Calculated properties

## Al$_6$NiCoPt$_2$ in Pm, +3% biaxial strain parallel to (001)
r²SCAN results
volume per atom: 15.3 A^3/atom

## Ti2Zr2Se7Te in Pm
r2SCAN+D3(BJ) results
density: 5.419 g/cm^3
average distance from each atom to its closest neighbor: 2.605 Å
a-axis length: 6.403 Å
b-axis lattice constant: 3.694 Å
unit-cell edge length c: 12.42 Å
conventional unit-cell parameter β: 90.08 degrees

## W2VSe6 in C2/m
PBEsol+DMFT results
largest lasting magnetic moment of any d shell in the paramagnetic regime: 0.900 μB
max. instantaneous d moment: 1.940 μB
m*/m$_{band}$: 1.637

## C$_2$H$_6$Zn in P2$_1$/c
rMGGAC results
calculated energy gap: 5.01 eV

## Y6IrO12 in R-3, +4.5% uniaxial strain along [0001], other dimensions held
MACE-MPA-0 (machine-learned potential) results
strain-induced change in total energy: 17.92 meV per atom
axial stress under uniaxial loading (tensile positive): 8.376 GPa

## Sb$_2$GaP$_2$As in Immm, pressurized to 10 GPa
PBEsol results
volume per atom: 18.6 A^3/atom

## ordered Ge$_{0.375}$Sn$_{0.375}$Si$_{0.25}$ in Cm, +1.5% biaxial strain parallel to (001)
HSE06 results
a-axis length: 8.520 Å
b-axis lattice constant: 8.529 Å
unit-cell edge length c: 7.242 Å
density: 4.910 g/cm^3
average distance from each atom to its closest neighbor: 2.493 Å
distance from silicon to the closest atom in its first coordination shell: 2.391 Å

## CdNi$_3$ in I4/mmm, nonmagnetic calculation
AM05 results
electronic density of states near the Fermi level (within about 0.4 eV): 1.608 states/eV per atom

## CuPN$_2$ in I$\bar{4}$2d, +2.4% biaxial strain parallel to (001)
PBEsol results
calculated energy gap: 1.65 eV

## W$_5$Nb$_2$Ta in Fmmm
PBEsol results
electronic density of states near the Fermi level (within about 0.4 eV): 0.517 states/eV per atom

## WK$_4$O$_5$ in I4, -1% biaxial strain parallel to (110)
PBEsol+D3(BJ)-ATM results
strain-induced change in total energy: 0.946 meV per atom
mean in-plane normal stress in the tension-positive convention: -0.908 GPa

## ordered Hf$_{0.2}$Zr$_{0.8}$Zn in P4/mmm, [100] axis strained uniaxially by -0.8%
OFR2 results
electronic density of states near the Fermi level (within about 0.2 eV): 0.277 states/eV per atom

## B1 LaS
r2SCAN+rVV10 results
electronic density of states near the Fermi level (within about 0.2 eV): 0.547 states/eV per atom

## MgHg5S6 in C222
r²SCAN results
hole effective mass (harmonic mean over directions): 0.166 m₀
G$_H$: 15.56 GPa
Young's modulus E in the Hill approximation: 42.88 GPa
ν (Hill average): 0.378
aggregate compressional wave velocity V$_P$: 3.459 km s⁻¹

## Hf3Ti3CoSb2 in P-62m
HSE06 results
electronic density of states near the Fermi level (within about 0.2 eV): 0.484 states/eV per atom
G$_H$: 77.18 GPa
Young's modulus E in the Hill approximation: 194.7 GPa
c$_{11}$: 246.3 GPa
c$_{12}$: 105.8 GPa
c$_{13}$: 77.14 GPa

## GaInCd$_2$Ag$_2$ in Pm, +3.6% biaxial strain parallel to (001)
r²SCAN results
a-axis length: 5.738 Å
b-axis lattice constant: 3.188 Å
unit-cell edge length c: 6.848 Å
density: 8.306 g/cm^3
average distance from each atom to its closest neighbor: 2.837 Å
distance from cadmium to the closest atom in its first coordination shell: 2.882 Å

## Al$_6$N$_3$P$_2$As in Pmm2, pressurized to 8 GPa
PBEsol results
electronic density of states near the Fermi level (within about 0.4 eV): 0.150 states/eV per atom

## Cd$_4$Al$_2$Sr$_3$ in C2/m, lattice fixed to that of Sr$_3$Al$_2$Sn$_4$
PBEsol results
electronic density of states near the Fermi level (within about 0.2 eV): 0.535 states/eV per atom

## Cu$_2$SrGeSb$_2$ in P$\bar{3}$m1
r2SCAN+SOC results
electronic density of states near the Fermi level (within about 0.2 eV): 0.104 states/eV per atom

## ScNbBi in I4/mmm
r²SCAN results
heat of formation: -0.41 eV/atom

## Ga3Se2S in P3m1, -0.75% biaxial strain in the (0001) plane
PBEsol+D3(BJ) results
volume per atom: 22.0 A^3/atom

## NiPtHf$_2$Si$_2$ in R3m
LDA results
electron band mass: 1.24 m₀

## tetragonal NbYO$_4$
r²SCAN results
volume per atom: 12.4 A^3/atom
expt.: NbYO4 (C2/c): volume 12.22 Å³/atom (diffraction)

## AlAgO$_2$ in P6$_3$/mmc
HSE06 results
a-axis length: 2.889 Å
unit-cell edge length c: 12.22 Å
density: 6.276 g/cm^3
average distance from each atom to its closest neighbor: 1.966 Å
expt.: a = 2.896, c = 12.219 Å (2H, single crystal, X-ray diffraction)

## HfZrTi6Ge4 in Amm2
HISS results
calculated energy gap: 0.00 eV

## ordered In$_{0.25}$Al$_{0.75}$P in Amm2, under biaxial strain of +2% in the (100) plane, other dimensions fixed
PBEsol results
average distance from each atom to its closest neighbor: 2.416 Å
distance from phosphorus to the closest atom in its first coordination shell: 2.383 Å
maximum distance from P to its first-shell neighbors: 2.548 Å

## post-perovskite MgGeO$_3$, +1% biaxial strain parallel to (001)
MN15 results
calculated minimum direct band gap: 6.922 eV
expt.: unstrained MgGeO3 (Pbca): optical gap 5.68 eV (polycrystal, 295 K, diffuse reflectance)

## Al$_3$Ga$_4$Sb$_4$As$_3$ in Imm2
PBEsol results
calculated energy gap: 0.42 eV

## Pd$_2$USi$_2$ in I4/mmm
PBEsol results
volume per atom: 16.4 A^3/atom
expt.: volume 17.67 Å³/atom (diffraction)

## Ag$_3$NaFr$_4$S$_4$ in C2/m, pressurized to 1 GPa
r²SCAN results
volume per atom: 33.7 A^3/atom

## In$_3$ScS$_6$ in R3
HSE12s results
calculated energy gap: 2.45 eV

## AlTa$_2$V$_3$ in P4/mmm, lattice fixed to that of V$_3$W$_2$Al
PET-OMat-S (machine-learned potential) results
G$_H$: 63.28 GPa
Young's modulus E in the Hill approximation: 172.0 GPa
c$_{11}$: 276.2 GPa
c$_{12}$: 184.8 GPa
c$_{13}$: 152.2 GPa
c$_{33}$: 302.6 GPa